First-principles data

Q: What does r²SCAN+U give for 2H-BaNiO3 [P63/mmc] (remark: without LO-TO splitting)?
A: The highest zone-center phonon is 647 cm-1.

Task: estimate the r2SCAN result for chalcopyrite BeGeP2.
Answer: largest Pockels coefficient 1.20 pm/V, largest n3r 35.4 pm/V and largest n3r over the permittivity along the field 3.29 pm/V

Task: estimate the r2SCAN result for Nb3Te2 [I4/mmm].
Answer: superconducting gap 0.17 meV, gap spread 84 %, London penetration depth 59 nm, coherence length 450 nm, Sommerfeld coefficient with phonon enhancement 8.5 mJ/(K² mol of formula units) and states of both spins at Fermi level 0.48 per eV per atom

Task: estimate the r2SCAN result for YCu2O4 [I41/a, #88].
Answer: highest phonon frequency 655 cm-1, mean phonon frequency 352 cm-1, Debye temperature of the mean phonon frequency 675 K, widest phonon gap 0 cm-1, zero point energy 65.4 meV/atom and isochoric specific heat at 298 K 0.482 J/(g K)

Q: What does r²SCAN+rVV10 give for vacancy-ordered double perovskite Rb2PdCl6 [Fm-3m]?
A: The isochoric specific heat at 298 K is 0.430 J/(g K).

Q: What does HSE06 give for AgZnAsS3 [Cc, #9]?
A: The electronic permittivity is 6.78, the refractive index is 2.60, the birefringence is 0.225, the reflectance below the gap is 0.198 and the electronic polarisability is 19.8 Å³ per formula unit.

Q: What does r2SCAN give for KY3F10-type KYb3F10 (at 300 K)?
A: The frequency below which heat is carried (50%) is 49 cm-1 and the frequency below which heat is carried (90%) is 126 cm-1.

Q: What does r²SCAN+rVV10 give for SrB2Se6 [Cmce, #64] (remark: has imaginary modes; without LO-TO splitting)?
A: The highest zone-center phonon is 668 cm-1.

Q: What does HSE06 + spin-orbit coupling give for Ca4In2N [I41/amd, #141]?
A: The undoped carriers of each sign (300 K) is 2.2e+21 per cm³, the undoped carriers of each sign (600 K) is 2.2e+21 per cm³ and the undoped carriers of each sign (900 K) is 2.3e+21 per cm³.

Q: What does r2SCAN give for TaRuP [Pnma, #62]?
A: The mean on site force constant (Ta) is 193 N/m, the mean on site force constant (Ru) is 256 N/m and the mean on site force constant (P) is 237 N/m.

Task: estimate the r2SCAN result for La3InO6 [Cmc21, #36] (at 600 K).
Answer: frequency below which heat is carried in 100 nm grains (50%) 50 cm-1 and frequency below which heat is carried in 100 nm grains (90%) 166 cm-1

Task: estimate the r2SCAN result for SrTiO3 [P21/m, #11] (at 300 K).
Answer: lattice thermal conductivity (a) 4.3 W/(m K), lattice thermal conductivity (b) 7.9 W/(m K) and lattice thermal conductivity (c) 3.6 W/(m K)
When SrTiO3 (Pm-3m) is measured, the thermal conductivity is 10.91 W/(m K) (300 K). When SrTiO3 (cubic, Pm-3m) is measured, the thermal conductivity is 12.5 W/(m K) (single crystal, 250 K).

Task: estimate the r2SCAN result for SrAl2(P2O7)2 [P-1, #2] (at 300 K).
Answer: lattice thermal conductivity 4.2 W/(m K), isotopically pure lattice thermal conductivity 4.2 W/(m K), lattice thermal conductivity in 100 nm grains 3.6 W/(m K), lattice thermal diffusivity 1.9 mm²/s, isochoric heat capacity 2.24 MJ/(m³ K) and heat capacity weighted anharmonic linewidth percent of frequency 1.5

Q: What does r²SCAN+U give for MnHf(AsO4)2 [I-4m2]?
A: The rms displacement at 298 K (Mn, c) is 0.075 Å, the rms displacement at 298 K (Mn, perpendicular to c) is 0.076 Å, the rms displacement at 298 K (Hf, c) is 0.054 Å, the rms displacement at 298 K (Hf, perpendicular to c) is 0.061 Å, the rms displacement at 298 K (As, c) is 0.052 Å and the rms displacement at 298 K (As, perpendicular to c) is 0.065 Å.

Task: estimate the r²SCAN+U result for MgNi2AsO6 [P1].
Answer: mean on site force constant (Mg) 163 N/m, mean on site force constant (Ni) 306 N/m, mean on site force constant (As) 508 N/m and mean on site force constant (O) 248 N/m

Q: What does r2SCAN give for sodalite-type Li4Be3(PO4)3Br (at 300 K)?
A: The lattice thermal conductivity is 10 W/(m K), the isotopically pure lattice thermal conductivity is 10 W/(m K), the lattice thermal conductivity in 100 nm grains is 5.3 W/(m K), the lattice thermal diffusivity is 4.6 mm²/s, the isochoric heat capacity is 2.22 MJ/(m³ K) and the heat capacity weighted anharmonic linewidth percent of frequency is 1.0.

Task: estimate the r²SCAN+U and HSE06 result for BiNi2FeO6 [R3].
Answer: strongest infrared line 432 cm-1, strongest infrared line's intensity 1769 km/mol, total infrared intensity 7036 km/mol and highest polar longitudinal frequency 626 cm-1

Task: estimate the r²SCAN+U result for Mg2Mn2Ta2O9 [P-3c1, #165] (at 600 K).
Answer: lattice thermal conductivity within one 100 nm grain (a) 2.4 W/(m K), lattice thermal conductivity within one 100 nm grain (b) 2.4 W/(m K) and lattice thermal conductivity within one 100 nm grain (c) 2.1 W/(m K)

Task: estimate the r²SCAN + spin-orbit coupling result for holes in Sr2SnS4 [Ama2, #40].
Answer: Seebeck coefficient at 900 K (doping 1e+18 per cm³) 792 μV/K, Seebeck coefficient at 900 K (doping 1e+19 per cm³) 593 μV/K, Seebeck coefficient at 900 K (doping 1e+20 per cm³) 395 μV/K and Seebeck coefficient at 900 K (doping 1e+21 per cm³) 200 μV/K

Task: estimate the r²SCAN and r²SCAN+rVV10 result for LiC5H3O2N4·2H2O [P1, #1].
Answer: electronic permittivity 2.75, ionic permittivity 1.37, refractive index 1.66, birefringence 0.361, reflectance below the gap 0.061 and electronic polarisability 16.4 Å³ per formula unit

Task: estimate the r²SCAN+U result for Mn2VO5 [C2/c, #15] (at 300 K).
Answer: frequency below which heat is carried (50%) 78 cm-1 and frequency below which heat is carried (90%) 286 cm-1

Q: What does r²SCAN+rVV10 give for Cu2HgSnTe3S [Cm, #8]?
A: The mean on site force constant (Cu) is 64 N/m, the mean on site force constant (Hg) is 63 N/m, the mean on site force constant (Sn) is 151 N/m, the mean on site force constant (Te) is 117 N/m and the mean on site force constant (S) is 124 N/m.

Task: estimate the HSE06 + spin-orbit coupling result for electrons in La2Mo2O9 [P1] (remark: The electrons are so heavy that they may hop rather than move in bands, which the calculation assumes).
Answer: highest power factor over relaxation time (300 K) 6.3 ×10¹⁰ W/(m K² s), highest power factor over relaxation time (600 K) 6.7 ×10¹⁰ W/(m K² s) and highest power factor over relaxation time (900 K) 6.3 ×10¹⁰ W/(m K² s)

Q: What does HSE06 + spin-orbit coupling give for Ba3ScTe5 [P63/mcm, #193]?
A: The undoped Seebeck coefficient (a, 300 K) is -45 μV/K, the undoped Seebeck coefficient (a, 600 K) is -98 μV/K, the undoped Seebeck coefficient (a, 900 K) is -111 μV/K, the undoped Seebeck coefficient (c, 300 K) is -1 μV/K, the undoped Seebeck coefficient (c, 600 K) is 1 μV/K and the undoped Seebeck coefficient (c, 900 K) is 3 μV/K.